First-principles data

formula & symmetry & theory & result & measured \\
\hline
rutile SnO2 & P42/mnm & r²SCANh & elastic constant C33 460 GPa; elastic constant C44 104 GPa; elastic constant C66 212 GPa & C33 = 449.6 GPa (cassiterite (rutile structure), 298 K), C44 = 103 GPa (single crystal, ultrasonic pulse superposition), C66 = 207.4 GPa (cassiterite (rutile structure), 298 K) \\
NaBH4 & P42/nmc & BLYP & volume 9.7 Å³ per atom & - \\